First-principles data

formula, space group, system, theory, computed smallest direct gap [eV], measured
3R-molybdenum(IV) selenide, No. 160, "two-dimensional structure, 1L", HSE06@PBE, 1.946, "bulk MoSe2 (P63/mmc): smallest direct gap 1.55 eV (single crystal, 300 K, A exciton transition energy, exciton binding not added, piezoreflectance)"
Ga3AlN4, P3m1, -, DFT-PBEsol, 2.030, "Ga3AlN4 (alloy, P63mc): band gap 3.95 eV (film, 106 nm, 300 K, spectroscopic ellipsometry)"
trigonal ordered Sc0.5Al0.5N, No. 156, -, SCAN, 3.585, -
tetradymite-type Sb2SeTe2, -, "two-dimensional structure, 2L", DFT-HSE06, 0.661, "bulk Sb2SeTe2 (R-3m): band gap 0.34 eV (296 K, optical transmission)"
hexagonal WSeTe, No. 186, "two-dimensional structure, 1L", HSE06@PBE, 2.016, -
ilmenite-type magnesium metasilicate, -, "(11-20) facet, 7.2 Å thick film", DFT-PBE, 3.350, "bulk MgSiO3 (enstatite, Pbca): band gap 8.8 eV (300 K, normal-incidence specular reflectance)"
trigonal TlKCl2, No. 164, "(10-10) facet, 7.5 Å thick film", DFT (LDA), 3.554, -
InGa3Se4, Cm, "sheet, 2 layers", HSE06@PBE, 2.009, -
rock-salt thallium monoiodide, -, "(110) facet, 10.1 Å thick film", PBE0@PBE, 4.040, bulk TlI (Cmcm): band gap 2.79 eV
trigonal PbSiGe2, No. 156, "(11-20) facet, 8.3 Å thick film", DFT-PBE, 0.594, -
monoclinic gallium sesquioxide, -, -, SCAN, 2.531, "smallest direct gap 4.9 eV (β, ARPES)"
hexagonal indium(II) telluride, No. 194, "two-dimensional structure, 2L", DFT-r2SCAN, 1.453, "InTe (P63/mmc): band gap 1.8 eV (film, 2 layers, scanning tunnelling spectroscopy)"
half-Heusler TiPtGe, F-43m, -, DFT-PBE, 1.721, -
trigonal CdMgSSe, No. 156, "(11-20) facet, 12.5 Å thick film", HSE06@PBE, 3.081, -
phenacite-type trigermanium tetranitride, -, "(0001) facet, 4.6 Å thick film", PBE0@PBE, 2.250, -
Zn2GeO4, I-42d, "(110) surface, 5.0 Å film", HSE06@PBE, 4.147, "bulk Zn2GeO4 (willemite, R-3): band gap 4.6 eV"